DFT results

Pb2ZrSnO6 (space group P4/mmm) / MACE-MPA-0 (machine-learned potential) (remark: without LO-TO splitting) / highest-frequency Γ mode without LO–TO splitting 744 cm⁻¹
PdCu7In4 (space group P-3m1), -0.5% axial strain in the [11-20] direction / PBEsol / atomic volume 15 Å³/atom
TaSi4C5 (space group P3m1), biaxially strained by -1.5% in the (0001) plane / r2SCAN / out-of-plane strain ε⊥ for the (0001) orientation 0.548 %
Pb4Sn3S5Se2 (space group R3m), -3% biaxial strain in the (0001) plane / PBE / atomic volume 26 Å³/atom
ZrS3 (space group P21/m) / r²SCAN+D3(BJ) (remark: without LO-TO splitting) / highest-frequency Γ mode without LO–TO splitting 541 cm⁻¹ [experiment: highest zone-centre phonon = 530 cm⁻¹ (Raman)]
Ta4Nb2N3 (space group C2/m) / LDA (VWN) / electronic DOS in a window of about ±0.2 eV centered on the Fermi energy 0.367 states/eV per atom
In5BN6 (space group Cm) / PET-OMAD-S (machine-learned potential) / atomic volume 14 Å³/atom
MgCuPCl (space group P4/mmm) / r2SCAN / electronic DOS in a window of about ±0.2 eV centered on the Fermi energy 0.651 states/eV per atom
hcp V (space group P63/mmc) / PBE (remark: without LO-TO splitting) / highest-frequency Γ mode without LO–TO splitting 327 cm⁻¹
GeSi5N8 (space group I-4), +2% biaxial strain in the (110) plane / PBE / mean biaxial stress (tension positive) 9.747 GPa
Y2Al2BN5 (space group R3m), on the lattice of Sc2Al2BN5 / PBE / computed band gap 1.4 eV
Heusler MnNi2Sn (space group Fm-3m), -2% uniaxial strain along [110] / MACE-MPA-0 (machine-learned potential) / energy difference ΔE with respect to the unstrained lattice 1.371 meV per atom / axial stress under uniaxial loading (tensile positive) -1.446 GPa